First-principles data

Al2GaInS6 in P-3m1, #164; PBE0@PBE; theoretical band gap: 2.4 eV
antiferrodistortive strontium titanium oxide, -1.5% uniaxial strain parallel to [001]; DFT (PBEsol); theoretical band gap: 1.9 eV [experiment: unstrained SrTiO3 (perovskite, I4/mcm): band gap 3.22 eV (single crystal, 8 K, photoluminescence)]
arsenic, 2D slab; HSE06 hybrid DFT; theoretical band gap: 0.7 eV
AsNaZn in P4/nmm, #129, +2.25% isotropic strain within the (001) plane; DFT-LDA; theoretical band gap: 0.6 eV
CdO6Si2Sn in C2/c, #15, +2.4% isotropic strain within the (001) plane; TPSS; theoretical band gap: 2.9 eV
C6GeSi5 in P3m1, #156, -1.5% uniaxial strain parallel to [11-20]; DFT (PBE); theoretical band gap: 1.7 eV
Ba2Hf3O9Sr in P4/mmm, #123; revPBE; theoretical band gap: 3.6 eV
tantalum(V) oxide in Cmmm, #65; HSE06@PBE; theoretical band gap: 4.0 eV [experiment: Ta2O5 (Amm2): band gap 4.0 eV (powder, diffuse reflectance)]
indium(III) phosphide, -2% uniaxial strain parallel to [110]; GW (G₀W₀@LDA); theoretical band gap: 0.9 eV [experiment: unstrained InP (sphalerite, F-43m): band gap 1.35 eV (at Γ)]
CdS2Zn in P-4m2, #115, -3% isotropic strain within the (001) plane; HSE06 hybrid DFT; theoretical band gap: 2.1 eV
2H-tungsten diselenide in P6_3/mmc, #194, -1.2% isotropic strain within the (0001) plane; GFN1-xTB (tight binding); theoretical band gap: 1.3 eV [experiment: unstrained WSe2 (2H, P63/mmc): band gap 1.2 eV (bulk, indirect)]
SnSe in F-43m; r2SCAN+rVV10; theoretical band gap: 0.0 eV [experiment: SnSe (phase not stated): band gap 0.9 eV (indirect, bulk)]
Ba2TiPbO6 in Fm-3m; HSE06 hybrid DFT; theoretical band gap: 2.9 eV
S5Se3W4 in Pm, #6, ordered, space group Pm, 55% unlike pairs; GW (G₀W₀@PBE); theoretical band gap: 1.2 eV
gallium(III) nitride; DFT (PBE); theoretical band gap: 1.9 eV [experiment: band gap 3.4 eV (wurtzite, optical)]
TiSO5 in Pnma, +3% shear strain between [100] and [001]; DFT-LDA; theoretical band gap: 2.0 eV
MoO6W in P4mm, #99, +0.8% uniaxial strain parallel to [100]; BLYP (remark: doubtful: the gap is so narrow that the bands may be crossed or inverted); theoretical band gap: 0.0 eV
Hf3SnO8 in Amm2, -1.5% uniaxial strain along [001]; DFT (PBE); theoretical band gap: 2.9 eV
BrIPb in R3m, #160; HSE06@PBE; theoretical band gap: 3.1 eV
KLi6BiO6 in R-3m, +0.5% uniaxial strain along [1-100]; HSE06@PBE; theoretical band gap: 3.0 eV
pyrite-type stannic oxide in Pa-3, #205; r2SCAN meta-GGA; theoretical band gap: 1.2 eV [experiment: SnO2 (P42/mnm): band gap 3.6 eV (bulk)]
AuZn in Pm-3m, #221, same cell size and shape as MnZn; r2SCAN meta-GGA; theoretical band gap: 0.0 eV [experiment: unstrained AuZn (CsCl type, Pm-3m): band gap 0 eV (a metal, no gap)]
aluminum nitride, +3.6% isotropic strain within the (0001) plane; DFT (PBE); theoretical band gap: 3.5 eV [experiment: unstrained AlN (P63mc): band gap 6.1 eV]
Ca2ScNbO6 in Pmm2; DFT (PBEsol); theoretical band gap: 2.5 eV
Ga4S2SeTe in P3m1, #156; PBEsol0; theoretical band gap: 1.7 eV
GaAl6PAs6 in Imm2, +4.5% shear strain between [010] and [100]; DFT (PBE); theoretical band gap: 1.2 eV
rhombohedral LN in R3c, #161, -2% uniaxial strain parallel to [11-20]; PBE0@PBE; theoretical band gap: 6.1 eV [experiment: unstrained LiNbO3 (trigonal, R3c): band gap 4.2 eV (single crystal)]
alpha-GaAsO4 in P3121, +3% biaxial strain in the (11-20) plane; DFT (PBEsol); theoretical band gap: 3.0 eV
anatase-type zirconium oxide; revPBE; theoretical band gap: 3.9 eV [experiment: ZrO2 (phase not stated): band gap 5.8 eV (gate oxide)]
wurtzite CdS in P63mc; HSE06 hybrid DFT; theoretical band gap: 2.3 eV [experiment: band gap 2.42 eV (bulk)]
GaIn3S2Se2 in P3m1, #156, +1.5% isotropic strain within the (0001) plane; HSE06@PBE; theoretical band gap: 1.0 eV
IrRuNiAl3 in P3m1; DFT (PBEsol); theoretical band gap: 0.0 eV